Computed values

## VNb2CN2 (#139), (0 0 1)-oriented surface, thickness t = 20.0 Å
PBE+rVV10L results
electron work function: 3.16 eV

## Be2MgAs2 (#164), (11-20)-oriented surface, thickness t = 3.8 Å
r2SCAN results
IP: 5.54 eV

## CeAsS (#129), (1 0 0)-oriented surface, thickness t = 3.9 Å
r2SCAN results
density of states within about 0.2 eV of the Fermi energy: 0.455 states/eV per atom
spin polarisation in the vicinity of the Fermi level: 83.28 %
maximum local spin moment: 0.862 Bohr magnetons

## WCrO6 (P4cc)
LDA results
volume: 11.8 Å³ per atom

## ordered Sn0.5Ge0.25Si0.25 (#160)
LDA results
cell parameter a: 4.211 Å
length of lattice vector c: 21.09 Å
mass density: 5.200 g/cm^3
mean nearest-neighbour distance: 2.555 Å
closest contact distance among atoms other than hydrogen: 2.522 Å

## scheelite strontium tungsten oxide (#88), (0 0 1)-oriented surface, thickness t = 8.9 Å
PBEsol results
γ_surf: 0.47 J m-2

## Ga8Te3SeS4, sheet
r2SCAN results
remark: doubtful
conduction band minimum below the vacuum level: 3.64 eV

## marshite (cuprous iodide), (1 1 0)-oriented surface, thickness t = 6.3 Å
HSE03 results
computed band gap Eg: 1.81 eV
lab value: bulk CuI (F-43m): band gap 2.95 eV

## zinc metagermanate ilmenite, (11-20)-oriented surface, thickness t = 5.0 Å
r²SCAN+D3(BJ) results
IP: 7.33 eV

## Mn2Fe3 (Fmmm), (010) surface, 7.8 Å film
PBEsol results
net magnetization: 1.81 Bohr magnetons per atom

## CuAgCo (#156), (11-20)-oriented surface, thickness t = 5.3 Å
r2SCAN results
remark: not the ground state
density of states within about 0.2 eV of the Fermi energy: 0.522 states/eV per atom
spin polarisation in the vicinity of the Fermi level: -39.06 %
maximum local spin moment: 1.993 Bohr magnetons

## Zr2HfSe6 (#162), two-dimensional (2D) nanosheet, 1L
PET-OMat-S+D3(BJ) (machine-learned potential) results
energy of cleavage: 0.44 J m-2